Calculated properties

crystal	space group	functional	remark	energy of formation [eV per atom]	measured
BiTeI	No. 14	rev-vdW-DF2	-	-0.47	BiTeI (P3m1): formation enthalpy -82.58 kJ/mol (298 K, EMF data of Aliev and Babanly 2008)
TiZn<sub>2</sub>	No. 194	SevenNet-0 (machine-learned potential)	-	-0.21	-
Sr2InVS6	Pmm2	vdW-DF2	doubtful: it includes the strain energy of another functional's geometry	-1.40	-
GaB<sub>3</sub>N<sub>2</sub>P<sub>2</sub>	No. 156	rev-vdW-DF2	-	0.11	-